Simulation summary

Task: estimate the PBEsol result for ordered PtS0.75Se0.75Te0.5 (Pm).
Answer: volume 20.5 Å³/atom

Q: What does r²SCAN give for C1 Ge3 Pb1 Si3 (R3m) (at 3 GPa)?
A: The volume is 19.4 Å³/atom.

Q: What does GFN1-xTB (tight binding) give for ordered WS1.5Se0.5 (P-3m1)?
A: The volume is 17.5 Å³/atom.

Task: estimate the SevenNet-0 (machine-learned potential) result for As1 Ga1 In1 N1 (I2_12_12_1).
Answer: elastic Debye temperature 220.6 K

Q: What does PBEsol+D3(BJ) give for Al1 N1 ((0001) in-plane biaxial strain of -0.8%)?
A: The energy relative to the unstrained cell is 1.974 meV/atom and the mean in-plane stress, positive in tension is -3.813 GPa.

Task: estimate the PBEsol result for As1 Cs1 Fe2 Si1 (I4mm) ((001) in-plane biaxial strain of +0.5%).
Answer: lattice constant a 3.687 Å, lattice constant c 15.36 Å, density 5.528 g/cm³, mean distance to the nearest neighbour 2.542 Å, shortest distance from Cs to its first shell of neighbours 3.559 Å and longest distance from Cs to its first shell of neighbours 3.687 Å

Q: What does PBEsol give for O3 P1 Tl1 (P-42_1c) (uniaxially strained by -0.5% along [001])?
A: The volume is 15.9 Å³/atom.

Task: estimate the LAK result for Cu2 In1 (P-3m1) (lattice parameters set to AgCu2 values) (remark: doubtful).
Answer: mean Fermi velocity 9.648 10⁵ m/s

Q: What does PBEsol give for As1 O6 Pb1 Sb1 (P312) ((0001) in-plane biaxial strain of -1.2%)?
A: The energy relative to the unstrained cell is 3.771 meV/atom and the mean in-plane stress, positive in tension is -3.574 GPa.

Q: What does PET-MAD-S 1.6 (machine-learned potential) give for Mg3 S1 Se2 (Imm2)?
A: The formation energy is -1.54 eV/atom.

Q: What does PBE give for Hf1 Li2 O6 W1 (R3) (applied [0001]–[1-100] shear of +1.5%)?
A: The mean distance to the nearest neighbour is 1.962 Å, the shortest distance from O to its first shell of neighbours is 1.880 Å and the longest distance from O to its first shell of neighbours is 2.402 Å.

Q: What does PBE give for O2 Pb1 Se1 Zr1 (P4/mmm)?
A: The formation energy is -1.88 eV/atom.

Task: estimate the MACE-MPA-0 (machine-learned potential) result for Hf1 Mo1 Si6 Zr1 (P2).
Answer: bulk modulus 185 GPa

Task: estimate the PET-OMAD-S (machine-learned potential) result for Mo1 N2 Ti1 (P-3m1).
Answer: formation energy -1.16 eV/atom

Task: estimate the PBEsol result for Ba2PCl (R-3m) (+3% biaxial strain in the (10-10) plane) (remark: doubtful).
Answer: mean electronic relative permittivity 5.666 and long-wavelength refractive index (mean over directions) 2.380

Task: estimate the GFN1-xTB (tight binding) result for wurtzite InP (P63mc).
Answer: shear modulus (Hill average) 25.05 GPa, Young's modulus (Hill average) 66.90 GPa, elastic constant C11 102.3 GPa, elastic constant C12 53.14 GPa, elastic constant C13 43.19 GPa and elastic constant C33 126.7 GPa
Experimentally, InP (F-43m) has a shear modulus of 34 GPa. Experimentally, InP (zincblende, F-43m) has a Young's modulus of 93.8 GPa (isotropic polycrystal average).

Task: estimate the SCAN result for N4 V3 Zr1 (R-3m) (at 2 GPa) (remark: doubtful).
Answer: density of states within about 0.2 eV of the Fermi level 0.708 states/eV per atom

Q: What does PBEsol give for Hf1 O6 Pb1 Sr1 Ti1 (F-43m) (remark: doubtful)?
A: The hole mass (harmonic mean over directions) is 1.434 m_e.

Task: estimate the LDA result for ordered WSe0.5Te1.5 (Imm2) (Imm2 configuration, 36% heteroatomic pairs).
Answer: volume 23.3 Å³/atom

Q: What does PBE+D3(BJ) give for ordered Ga0.5Al0.5Se0.75S0.25 (P3m1)?
A: The volume is 23.7 Å³/atom.

Q: What does MACE-MPA-0 (machine-learned potential) give for Al2 Ni1 Ru1 (P4/mmm)?
A: The bulk modulus is 191 GPa.

Task: estimate the PBE result for alpha-cristobalite GeO2 (P4_12_12) ((001) in-plane biaxial strain of -1%).
Answer: volume 15.5 Å³/atom
Experiment gives unstrained GeO2 (P42/mnm) a volume of 9.22 Å³/atom (diffraction).

Task: estimate the rev-vdW-DF2 result for ordered GeS0.25Se0.5Te0.25 (Pm).
Answer: hole mass (harmonic mean over directions) 0.528 m_e

Q: What does PBE give for ordered TiS1.75Se0.25 (Pm)?
A: The density of states within about 0.4 eV of the Fermi level is 0.232 states/eV per atom.